Calculated properties

Formula & Space group & System & measured & Method & Remark & Result \\
\hline
LiGeTaO5 & #15 & neutral Ta(Ge) defect, 32-atom cell & - & LAK & - & net spin magnetisation per cell 1 μB; maximum local spin moment 0.334 μB \\
GeSi4C & #156 & (11-20) surface, 3.6 Å film & - & MS2 & - & valence band maximum below the vacuum level 5.11 eV \\
HfZrTiN3 & #44 & - & - & MACE-MPA-0 (machine-learned potential) & - & atomic volume 11.3 Å3/atom \\
rhombohedral CrBr3 & - & 2D form, 2 layers & - & LDA & - & maximum local spin moment 2.776 μB \\
ordered Ni2Ge0.5Si0.5 & - & slab cut parallel to the (010) plane, about 10 Å thick (on the ordered crystal's own axes) & - & r²SCAN & - & work function Φ 4.69 eV \\
Chevrel-phase Mo6SnS8 & - & Se(S) defect (3-fold site), 6.25% Se & - & LDA & doubtful & electronic DOS in a window of about ±0.4 eV centered on the Fermi energy 0.470 states/eV per atom \\
HfNCl & R-3m & neutral Hf vacancy, 24-atom cell, from the pure elements & - & PBE+D3(BJ) & - & E_f 12.19 eV \\
rhombohedral WS2 & - & 2D form, 3 layers & WS2 (R3m): ionisation energy 5.74 eV (film, 1 layer) & HSE06@PBE & doubtful & valence band maximum below the vacuum level 5.30 eV \\
half-Heusler TiNiSi & - & - & - & GGA-PBE & - & theoretical max. energy gap near EF 0.757 eV; theoretical ε(lowest unoccupied) − ε(highest occupied) 0.757 eV \\
chalcopyrite Ga0.5Al0.5P & - & (110) surface, 3.9 Å film & - & r2SCAN+D3(BJ) & - & surface formation energy 0.91 J/m^2 \\
Hf5NbC2N4 & P-3m1 & - & - & GGA-PBEsol & - & a-axis lattice constant 3.188 angstrom; c 15.57 angstrom \\
3R-CuRhO2 & - & (11-20) surface, 9.2 Å film & - & GGA-PBEsol & - & surface formation energy 1.41 J/m^2 \\
MnNiP & #189 & Cu(Ni) defect, 11.1% Cu & - & LDA & - & electronic DOS in a window of about ±0.4 eV centered on the Fermi energy 0.700 states/eV per atom; net spin magnetisation per cell 18.85 μB; maximum local spin moment 2.193 μB \\
TiMoSi2 & #187 & (010) surface, 8.8 Å film & - & GGA-PBEsol & - & surface formation energy 2.26 J/m^2 \\
hcp Al & #194 & (10-10) surface, 9.8 Å film & Al (fcc, Fm-3m): work function 4.2 eV (photoelectric) & r²SCAN & - & work function Φ 4.15 eV \\
Ge3As4 & #159 & neutral Va(Ge) defect (site 2 of 2), 28-atom cell & - & HSE & - & theoretical ε(lowest unoccupied) − ε(highest occupied) 0.108 eV \\
GaAlBi2 & P1 & P substituting for Bi (site 6 of 6), 1 in 12 & - & MACE-MPA-0 (machine-learned potential) & - & substitution energy E_sub -0.71 eV \\
wurtzite CdSe & P63mc & (10-10) surface, 11.4 Å film & CdSe (wurtzite, P63mc): ionisation energy 6.62 eV (photothreshold) & r²SCAN & - & valence band maximum below the vacuum level 5.96 eV \\
ordered SnS1.5Te0.5 & #166 & neutral H(i) defect, 24-atom cell, from the pure elements & - & GGA-PBEsol & - & E_f 0.11 eV \\
GaBSb2 & R3m & (11-20) surface, 8.0 Å film & - & PBEsol+D3(BJ) & - & valence band maximum below the vacuum level 4.67 eV \\
Al2NP & #156 & - & - & r2SCAN+rVV10 & - & atomic volume 14.9 Å3/atom \\
ordered Mg0.5Zn0.5Sn0.5Ge0.5O3 & #146 & Al(Zn) defect, 1 in 4 & - & AM05 & - & theoretical max. energy gap near EF 2.249 eV; theoretical ε(lowest unoccupied) − ε(highest occupied) 0.000 eV \\
Bi3SbTe6 & Pm & - & - & r2SCAN+D3(BJ) & doubtful: it includes the strain energy of another functional's geometry & enthalpy of formation -0.22 eV/atom \\
ε-Au3In & - & (100) surface, 7.0 Å film & - & LDA & - & surface formation energy 0.97 J/m^2 \\